Benchmark for Sr5(AsO4)3Cl (P63/m)

Volume
- measured: 15.61 Å³/atom (298 K, diffraction)
- calculated, DFT-r2SCAN: 15.68 Å³/atom